Calculated properties

HSE06 hybrid DFT run on MoW3Co8 [P-4m2] finished: DOS near E_F (about ±0.4 eV) = 0.389 states/eV per atom, spin polarization near the Fermi level = 3.24 %, maximum local spin moment = 2.112 μB
DFT (PBEsol) run on AgAu5Sn4Sb4 [P-1], at 2 GPa finished: DOS near E_F (about ±0.4 eV) = 0.390 states/eV per atom
HSE06 hybrid DFT run on TiRu6Si5 [Cmmm], -1% uniaxial strain along [010] finished: DOS near E_F (about ±0.4 eV) = 0.092 states/eV per atom, elastic strain energy = 1.189 meV per atom, applied uniaxial stress (σ > 0 for tension) = -3.057 GPa
AM05 run on MnOs6Al5 [Cmmm] finished: DOS near E_F (about ±0.4 eV) = 0.599 states/eV per atom, spin polarization near the Fermi level = 6.86 %, maximum local spin moment = 2.343 μB
rev-vdW-DF2 run on Mn2CP2O2 [C2/m] finished: DOS near E_F (about ±0.4 eV) = 0.429 states/eV per atom, maximum local spin moment = 3.246 μB
r²SCAN+rVV10 run on Ru6Co4CuNi [P3m1] finished: DOS near E_F (about ±0.4 eV) = 0.822 states/eV per atom, spin polarization near the Fermi level = -29.52 %, maximum local spin moment = 2.022 μB
r2SCAN meta-GGA run on Pb3Au2Hg2Sb4 [P-3m1] (remark: doubtful: the average over energy may be far from the value at the Fermi level itself, and can even change the other way) finished: DOS near E_F (about ±0.4 eV) = 0.328 states/eV per atom
r²SCAN+rVV10 run on Ti4CoNi3Si4 [Pm] finished: DOS near E_F (about ±0.4 eV) = 0.610 states/eV per atom
BEEF-vdW run on MnCoSn [Cmcm] finished: DOS near E_F (about ±0.4 eV) = 0.800 states/eV per atom, spin polarization near the Fermi level = -31.24 %, maximum local spin moment = 3.390 μB
r2SCAN meta-GGA run on CuAg3Si2Se6 [P1] finished: DOS near E_F (about ±0.4 eV) = 0.117 states/eV per atom
TM run on YRu4Si6 [I-42m], -3% uniaxial strain along [110] finished: DOS near E_F (about ±0.4 eV) = 0.359 states/eV per atom
r²SCAN+D3(BJ) run on Ti3ZrS3Se5 [Cm], at 8 GPa (remark: doubtful: the average over energy may be far from the value at the Fermi level itself, and can even change the other way) finished: DOS near E_F (about ±0.4 eV) = 0.241 states/eV per atom
DFT (PBEsol) run on CaFeIrGe2 [F222], F222 order (remark: doubtful: it relaxed to a cell whose proportions differ from the given one's by over 8%) finished: DOS near E_F (about ±0.4 eV) = 0.646 states/eV per atom, spin polarization near the Fermi level = -18.75 %, maximum local spin moment = 0.555 μB, relative energy E_rel (reference: I-4m2 ordering) = -11.11 meV per atom
DFT (PBEsol) run on SrCuO6I [P-31c], -3% biaxial strain in the (0001) plane (remark: doubtful: the average over energy may be far from the value at the Fermi level itself, and can even change the other way) finished: DOS near E_F (about ±0.4 eV) = 0.559 states/eV per atom
r²SCAN+rVV10 run on Ba2MnPtN [P4/mmm], at 4 GPa (remark: doubtful: the average over energy may be far from the value at the Fermi level itself, and can even change the other way) finished: DOS near E_F (about ±0.4 eV) = 0.302 states/eV per atom
WC run on ZrMn6Ge6 [P6/mmm], spins parallel finished: DOS near E_F (about ±0.4 eV) = 0.497 states/eV per atom, maximum local spin moment = 2.171 μB [expt.: ZrMn6Ge6 (P6/mmm): ordered moment = 2.06 μB (for Mn, 300 K, neutron powder diffraction)]
r²SCAN+rVV10 run on Sc2IrNi2Pt [C2/c], +3.38% shear strain between [001] and [010] finished: DOS near E_F (about ±0.4 eV) = 0.813 states/eV per atom, elastic strain energy = 4.284 meV per atom, shearing stress = 2.696 GPa
DFT (PBEsol) run on Fe5Co5PtNi [Imm2] finished: DOS near E_F (about ±0.4 eV) = 0.868 states/eV per atom, spin polarization near the Fermi level = -58.86 %, maximum local spin moment = 2.879 μB
WC run on Nb3Si5C8 [P3m1], +2.4% uniaxial strain along [1-100] finished: DOS near E_F (about ±0.4 eV) = 0.345 states/eV per atom
DFT-LDA run on NaLiAgF6 [P-31c] (remark: doubtful: the average over energy may be far from the value at the Fermi level itself, and can even change the other way) finished: DOS near E_F (about ±0.4 eV) = 0.612 states/eV per atom
DFT (PBEsol) run on Pb2Si5C5Sn2 [R3m] finished: DOS near E_F (about ±0.4 eV) = 0.259 states/eV per atom
rev-vdW-DF2 run on WHfS2Te2 [P-3m1], -1% biaxial strain in the (0001) plane finished: DOS near E_F (about ±0.4 eV) = 0.428 states/eV per atom, direction-averaged in-plane stress σ_ip (positive for tension) = -1.584 GPa
SG4 run on WRu4Al3 [Cmmm] finished: DOS near E_F (about ±0.4 eV) = 0.328 states/eV per atom
DFT-LDA run on Sc2Cu9Ga [P4/mmm], on the lattice of Sc2Co9Ga finished: DOS near E_F (about ±0.4 eV) = 0.557 states/eV per atom
MS-PBEl run on HfNbCrN3 [C2] finished: DOS near E_F (about ±0.4 eV) = 0.412 states/eV per atom, spin polarization near the Fermi level = 19.03 %, maximum local spin moment = 2.768 μB
SOGGA run on Ba3NiRu2Ir3As6 [F222], +1.2% biaxial strain in the (100) plane finished: DOS near E_F (about ±0.4 eV) = 0.599 states/eV per atom
r2SCAN meta-GGA run on Rh6Zn3Al2Ga [Cmmm] finished: DOS near E_F (about ±0.4 eV) = 0.272 states/eV per atom
r2SCAN meta-GGA run on OsTlI6 [R-3m] finished: DOS near E_F (about ±0.4 eV) = 0.558 states/eV per atom, maximum local spin moment = 0.832 μB
HSEsol run on NbMoC2 [P-6] (remark: doubtful: the average over energy may be far from the value at the Fermi level itself, and can even change the other way) finished: DOS near E_F (about ±0.4 eV) = 0.463 states/eV per atom
OFR2 run on Rh4Ni3PtGe4 [P-43m], at 12 GPa finished: DOS near E_F (about ±0.4 eV) = 0.425 states/eV per atom
HSE06 hybrid DFT run on Pd2VMo2Se10 [P-3m1] finished: DOS near E_F (about ±0.4 eV) = 0.335 states/eV per atom, spin polarization near the Fermi level = 29.75 %, maximum local spin moment = 1.789 μB
DFT-LDA run on CrFe2Ni9 [P4/mmm] finished: DOS near E_F (about ±0.4 eV) = 1.086 states/eV per atom, spin polarization near the Fermi level = -14.45 %, shear modulus (VRH average) = 119.9 GPa, Young's modulus (Voigt–Reuss–Hill average) = 310.6 GPa, elastic stiffness constant C11 = 354.9 GPa, elastic stiffness constant C12 = 203.8 GPa